Crystal & Space group & Case & Theory & Remark & Result & experimental value \\
\hline
tetragonal strontium manganese silicide SrMnSi & P4/nmm & - & SevenNet-0 (machine-learned potential) & - & softest optical mode frequency at q = 0 (negative if unstable) 70.05 cm⁻¹ & - \\
trigonal VPt$_{2}$Se$_{3}$Te$_{3}$ & P3m1 & - & r²SCAN+D3(BJ) & - & lattice parameter a 3.842 angstrom; length of lattice vector c 16.12 angstrom; density 8.550 g/cm³; average nearest-neighbor distance ⟨d$_{NN}$⟩ 2.594 angstrom & - \\
C4H9NO4Se & Pc & at 3 GPa & HSE06+D3 & - & volume 8.6 Å3/atom & - \\
Pt8Sn & I4/mmm & -0.8% biaxial strain in the (110) plane & r²SCAN & - & DOS near E$_{F}$ (about ±0.2 eV) 0.957 states/eV per atom; strain energy 1.555 meV per atom; ⟨σ$_{∥}$⟩ (tension positive) -1.875 GPa & - \\
Pb2SSe & R-3m & - & PET-OMat-S (machine-learned potential) & - & energy per atom referenced to the Pmn21 structure -3.60 meV per atom & - \\
orthorhombic Ni$_{2}$In$_{3}$Bi intermetallic & Fmm2 & - & BEEF-vdW & - & DOS near E$_{F}$ (about ±0.2 eV) 0.533 states/eV per atom & - \\
rhombohedral vanadium indium oxide VIn$_{3}$O$_{6}$ & R3 & FM state & PBEsol & - & magnetic moment 0.19 μB/atom & - \\
Ac4SiGeI4 & P2/m & +2.4% biaxial strain in the (001) plane & rev-vdW-DF2 & doubtful & electron band mass 0.37 m_e & - \\
triclinic C$_{9}$H$_{9}$NO$_{2}$ & P$\bar{1}$ & +2.4% (001) biaxial strain & rVV10 & - & electron band mass 1.48 m_e & - \\
trigonal titanium vanadium molybdenum nitride TiVMo$_{2}$N$_{4}$ & P3m1 & in the ZrVMo$_{2}$N$_{4}$ lattice & PBEsol+DMFT & - & maximum long-time d-shell magnetic moment in the paramagnetic phase 0.627 Bohr magnetons; max. instantaneous d moment 1.844 Bohr magnetons; quasiparticle mass enhancement factor m*/m$_{b}$ 1.523 & - \\
orthorhombic hafnium chromium molybdenum nitride Hf$_{2}$CrMoN$_{2}$ & Amm2 & - & r²SCAN & doubtful: differences from other cells or methods may come from unequal k-meshes, smearings or other settings & largest local spin magnetic moment μ$_{spin}$ 2.287 Bohr magnetons & - \\
tetragonal Ti$_{2}$Cu$_{3}$ intermetallic & P4/nmm & - & r²SCAN & - & volume 13.5 Å3/atom & volume 13.67 Å³/atom (diffraction) \\
wolframite-type GaTaO4 & P2/c & - & r²SCAN & - & onset energy of strong light absorption (abs. coeff. 10/μm) 4.648 eV; optical reflectance for 589 nm light 14.58 %; RI at 589 nm 2.236; extinction coefficient k at 589 nm 0.000; RI at 193 nm 2.079; extinction coefficient k at 193 nm 1.282 & - \\
tetragonal ordered Ca$_{0.5}$Ba$_{0.5}$TiO$_{3}$ & P4mm & - & PBEsol & doubtful & harmonic average of the effective mass of holes over crystal directions 1.429 m_e & - \\
rhombohedral BSe (boron monoselenide) & R$\bar{3}$m & pressurized to 2 GPa & HSE03 & - & electron band mass 0.32 m_e & - \\
MoVTe4 & P-3m1 & +2% biaxial strain in the (0001) plane, other dimensions held & HSE06 & - & magnetic moment 0.17 μB/atom & - \\
monoclinic calcium titanium bromide CaTiBr$_{5}$ & C2/c & - & HSE06 & doubtful & electron band mass 3.00 m_e & - \\
hexagonal ordered Hf$_{0.5}$Zr$_{0.5}$B$_{2}$ & P6/mmm & -2% (10$\bar{1}$0) biaxial strain & PBEsol & - & volume 9.6 Å3/atom & - \\
cubic Co$_{4}$N (tetracobalt nitride) & Pm$\bar{3}$m & uniaxially strained by +1% along [001] & PBEsol+DMFT & - & calculated bandgap 0.00 eV & - \\
trirutile magnesium tantalate & - & biaxially strained by -4.5% in the (001) plane, cell otherwise fixed & PBEsol & doubtful & electron band mass 1.02 m_e & - \\
monoclinic hafnium titanium iridium oxide Hf$_{2}$TiIrO$_{8}$ & C2/m & biaxially strained by -4.5% in the (001) plane, cell otherwise fixed & HSE06 & - & largest local spin magnetic moment μ$_{spin}$ 0.708 Bohr magnetons & - \\
triclinic C$_{4}$H$_{6}$N$_{4}$O$_{3}$Se$_{2}$ & P$\bar{1}$ & pressurized to 2 GPa & rVV10 & - & electron band mass 2.11 m_e & - \\
monoclinic C$_{6}$H$_{2}$Cl$_{2}$O$_{4}$ & P2$_{1}$/c & pressurized to 6 GPa & PBEsol+D3(BJ) & - & volume 9.6 Å3/atom & C6H2Cl2O4 (P21/c) at ambient pressure: volume 12.31 Å³/atom (100 K, diffraction) \\
wolframite-type ScTaO4 & P2/c & +2.4% uniaxial strain along [010], other dimensions held & M06-HF & - & calculated bandgap 12.75 eV & - \\